compound  space group  system  theory  calculated electronic band gap [eV]  experimental value
orthorhombic carbon diselenide  Cmce, #64  at 6 gigapascals  HISS  1.8  -
rhombohedral Sn₇Si (tin silicide)  R3m, #160  (112̄0) biaxial strain, ε∥ = +1.5%, ε⊥ = 0  MS-PBEl  0.0  -
hexagonal ZrTaAlC (zirconium tantalum aluminum carbide)  P6̄m2, #187  -  HSEsol  0.0  -
FeCr2S4  C2/m  -  AM05  0.0  -
trigonal Ga₅In₃Se₅S₃  P3m1, #156  biaxially strained by +0.75% in the (0001) plane  LDA  0.5  -
tetragonal zinc germanate  I4̄2m, #121  lattice fixed to that of Zn₂SiO₄  vdW-DF  2.3  unstrained Zn2GeO4 (R-3): band gap = 4.4 eV (powder, diffuse reflectance)
monoclinic NbBaP₂O₈  C2/m, #12  +2.25% [100] uniaxial strain  PBEsol+DMFT  0.6  -
Zr3Pt4As4  I-42m  -  HISS  1.3  -
Sr2H3Br  P-3m1  on the lattice of Ba2H3Br  DD-RSH-CAM  3.8  -
monoclinic SiGe₄C  Cm, #8  -  HSE06  0.0  -
trigonal HfTi₅CN₅  P3m1, #156  -  r²SCAN  0.0  -
monoclinic AlGaB₂N₄  Pm, #6  biaxially strained by -3% in the (010) plane  HSE06  5.5  -
tetragonal AlGa₂NAs₂  I4̄m2, #119  at 2.5 gigapascals  HSE12s  0.8  -
BeO  F-43m  +3% biaxial strain in the (001) plane  MVS  7.4  unstrained BeO (wurtzite, P63mc): band gap = 10.6 eV
monoclinic Li₂MgHfSe₄ (lithium magnesium hafnium selenide)  P2/m, #10  -  GGA-PBEsol  0.6  -
CdMgSeTe  I212121  -  r²SCAN  1.8  -
hexagonal YHfPt₄Ga₂ intermetallic  P6̄m2, #187  -  sX-LDA  0.0  -
LuNaCs₂Cl₆ double perovskite  Fm3̄m, #225  -  LAK  6.2  -
HfZrS3Te  P3m1  +1.5% biaxial strain in the (0001) plane, other dimensions held  OFR2  0.0  -
SrSn4Se5  Immm  -3% uniaxial strain along [010]  HSE06  0.4  -
hexagonal Li₂Ba₂SbBi  P6̄m2, #187  -  SG4  0.4  -
cubic Na₃TeF  Pm3̄m, #221  biaxially strained by -0.8% in the (001) plane  r2SCAN+D3(BJ)  3.2  -
tetragonal BaHfN₂ (barium hafnium nitride)  P4/nmm, #129  -  GGA-PBEsol  1.1  band gap = 2.17 eV (polycrystal, optical absorption edge)
trigonal In₂Ga₅AlAs₈ (indium gallium aluminum arsenide)  P3m1, #156  lattice fixed to that of In₂Ga₅AlP₈  HISS+SOC  1.2  -